DFT results

Zr₅Ge₃C (P6₃/mcm, #193) by DFT (PBEsol) => PBEsol orientation-averaged coefficient of linear thermal expansion α at room temperature in the full quasiharmonic approximation 7.9 ppm/K, magnitude ratio of negative to positive mode contributions to the CTE at room temperature (PBEsol) 0.0 %
MoAl₄ intermetallic (Im3̄m, #229) by DFT (r2SCAN) => V/N 20.3 Å³ per atom
Ta₂CAs (P6₃/mmc, #194) by DFT (r2SCAN) => theoretical band gap 0.00 eV
Li₂GeN₂ (I4̄2d, #122) by DFT (r2SCAN) => V/N 10.0 Å³ per atom
Zr₂ReTc₃ intermetallic (P6₃/mmc, #194) by DFT (r2SCAN) => heat of formation -0.36 eV per atom
Ba2FeNbO6 (P4/mmm) by DFT (r2SCAN) => V/N 13.4 Å³ per atom
AgMoO₂(AsO₄) (Pna2₁, #33) by hybrid DFT (HSE06) => theoretical band gap 3.33 eV
potassium sodium hydride KNaH₂ (R3̄m, #166) by rev-vdW-DF2 => heat of formation -0.24 eV per atom
GeIBr (P3m1, #156) by r2SCAN+rVV10 => hole effective mass in the heaviest direction 1.30 m_e, vertical energy spacing from the valence band edge to the next band below 0.93 eV, smallest splitting between the lowest and next conduction bands near the conduction band minimum 0.67 eV, minimum splitting between the top two valence bands near the VBM 0.78 eV, mean in-plane effective mass of holes m_h* 1.25 m_e
AgHgScI6 (P312) by r2SCAN+rVV10 => V/N 35.5 Å³ per atom
titanium palladium iodide Ti₆PdI (Pm3̄, #200) by DFT (PBE) => V/N 17.0 Å³ per atom
In₂(BF₄)F (Pnnm, #58) by DFT (r2SCAN) => ρ 4.11 g/cc, energy above the convex hull of competing phases 23 meV per atom, crystal binding energy relative to isolated atoms 4.41 eV per atom
Sr3Au2O6 (Pmmm) by DD-RSH-CAM with spin-orbit coupling => theoretical band gap 4.99 eV
holmium copper chloride HoCu₃Cl₆ (P31m, #157) by DFT (r2SCAN) => heat of formation -1.37 eV per atom
LaZn2Sn2 (I4/mmm) by DFT (r2SCAN) => V/N 23.5 Å³ per atom
TlAuSe (Cmcm) by hybrid DFT (HSE06) => total magnetic moment per atom 0.00 Bohr magnetons per atom
potassium gold selenide KAuSe (Cmme, #67) by r2SCAN+rVV10 => V/N 31.3 Å³ per atom [lab value: KAuSe (Cmcm): volume 29.27 Å³/atom (diffraction)]
LiGeBr3 (P1) by DFT (r2SCAN) => heat of formation -1.02 eV per atom
barium ruthenium antimonide BaRuSb₃ (I4mm, #107) by r2SCAN+rVV10 => V/N 26.4 Å³ per atom
copper titanium selenide CuTi₂Se₄ (C2/m, #12) by r2SCAN+rVV10 => V/N 19.2 Å³ per atom
rock-salt TiC (Fm-3m) by linear response in PBEsol => electron-phonon coupling parameter λ_el-ph 0.20
lithium copper germanide Li₅Cu₂Ge₂ (P3̄m1, #164) by r2SCAN+rVV10 => ρ 4.17 g/cc, energy above the convex hull of competing phases 1 meV per atom, crystal binding energy relative to isolated atoms 3.03 eV per atom, DOS at E_F 0.14 per eV per atom
SiBr3 (R-3) by optB86b-vdW => ρ 3.36 g/cc
CsMoO₂(AsO₄) (Fddd, #70) by DFT (r2SCAN) => ρ 4.41 g/cc, energy above the convex hull of competing phases 1 meV per atom, crystal binding energy relative to isolated atoms 4.80 eV per atom